Experimentally, bulk BiSbSe2Te (tetradymite solid solution, R-3m) has a band gap of 0.3 eV (77 K, scanning tunneling spectroscopy). A two-dimensional (2D) nanosheet of BiSbSe2Te in R3m (layer count 3) was studied in r²SCAN+D3(BJ), where its calculated bandgap energy equals 0.86 eV.
Within GLLB-SC, InGa3P3As in Amm2 is found to have a calculated bandgap energy of 0.92 eV.
Within PBE0@PBE, InGa4AlN6 in Cm is found to have a calculated bandgap energy of 3.56 eV.
Within PBEsol+D3(BJ), ordered Cd0.5Hg0.5Te (11-20) in P3m1 (9.2 Å thick film) is found to have a calculated bandgap energy of 1.11 eV.
Experimentally, bulk AsP (alloy, Cmce) has a band gap of 0.23 eV (FTIR absorption). Within HSEsol, a sheet of AsP in C2 (3 layers) is found to have a calculated bandgap energy of 0.54 eV.
As measured, BN (P-6m2) has an optical gap of 5.83 eV (film, 1 layer, UV-vis absorption). A two-dimensional (2D) nanosheet of BN in P-6m2 (layer count 4) was studied in LDA, where its calculated bandgap energy equals 4.17 eV.
Within PBE+D4, ordered TlAlS0.5Se1.5 in P3m1 is found to have a calculated bandgap energy of 0.46 eV.
A sheet of Mo2SSe3 in Cm (1 layer) was studied in HSE06@PBE, where its calculated bandgap energy equals 2.07 eV.
The (110) surface of Li2AgSn in F-43m (9.3 Å film) was studied in r²SCAN+rVV10, where its calculated bandgap energy equals 0.00 eV.
ordered Sc0.25Ga0.25Al0.5N in P4mm was studied in PBE, where its calculated bandgap energy equals 0.79 eV.
ordered Ga0.5Al0.5N (11-20) in P3m1 (7.9 Å thick film) was studied in HSE06@PBE, where its calculated bandgap energy equals 3.42 eV.
Within PBEsol, Si2SnC in P31m is found to have a calculated bandgap energy of 0.21 eV.
Within RPBE, MnCrIr6Si8 in R3 is found to have a calculated bandgap energy of 0.00 eV.
Within HSE06@PBE, Na3I2Cl in C2/c is found to have a calculated bandgap energy of 4.62 eV.
Within r2SCAN, the (11-20) surface of TiWTaC3 in P3m1 (9.2 Å film) is found to have a calculated bandgap energy of 0.00 eV.
Ag2CuSn in Pm was studied in PBEsol, where its calculated bandgap energy equals 0.00 eV.
Within PBE0, ordered Sc0.5In0.25Al0.25N (11-20) in R-3m (4.7 Å thick film) is found to have a calculated bandgap energy of 1.91 eV.
Experimentally, bulk MgBr2 (P-3m1) has a band gap of 8.2 eV. Within PBE, a two-dimensional (2D) nanosheet of CdI2-type MgBr2 (layer count 3) is found to have a calculated bandgap energy of 4.63 eV.
B2CSe in R3m was studied in HSE06@PBE, where its calculated bandgap energy equals 1.32 eV.
Lu2YN3 (010) in Immm (9.6 Å thick film) was studied in HSE06, where its calculated bandgap energy equals 1.13 eV.
In the lab, YN (Fm-3m) shows a band gap of 1.5 eV. Within LDA, YN in Fm-3m (remark: doubtful: the gap is so narrow that the bands may be crossed or inverted) is found to have a calculated bandgap energy of 0.02 eV.
Experiment gives CaTe (Fm-3m) an optical gap of 4.1 eV. Within HSE06, rock-salt CaTe in Fm-3m is found to have a calculated bandgap energy of 2.25 eV.
A two-dimensional (2D) nanosheet of MnReS4 in P-1 (layer count 2) was studied in vdW-DF-C09 (remark: doubtful), where its calculated bandgap energy equals 0.83 eV.
Within LAK, YSc3In2P3N3 in C2/m is found to have a calculated bandgap energy of 0.69 eV.
Experiment gives Bi2S3 (orthorhombic, Pnma) a band gap of 1.3 eV. Bi2S3 in C2/m was studied in LDA, where its calculated bandgap energy equals 0.39 eV.
ordered Ba0.5Sr0.5HfO3 in P4/mmm was studied in LAK, where its calculated bandgap energy equals 4.45 eV.
Within PBE, a (010) film of NiCu2 (about 7 Å thick) is found to have a calculated bandgap energy of 0.00 eV.
Within HSE06@PBE, ordered In0.25Al0.75As (010) in Cm (10.2 Å thick film) is found to have a calculated bandgap energy of 2.01 eV.
Within HSE06@PBE, ordered Sn0.5Si0.5O2 in I41md is found to have a calculated bandgap energy of 4.39 eV.
A two-dimensional (2D) nanosheet of ordered InSe0.5S0.5 in R3m (layer count 4) was studied in HSE06@PBE, where its calculated bandgap energy equals 1.31 eV.
Cu2SnS3 (010) in Cc (17.1 Å thick film) was studied in HSE03, where its calculated bandgap energy equals 0.65 eV.
ordered Ga0.5Al0.125In0.375P in Pm was studied in HSE06, where its calculated bandgap energy equals 2.08 eV.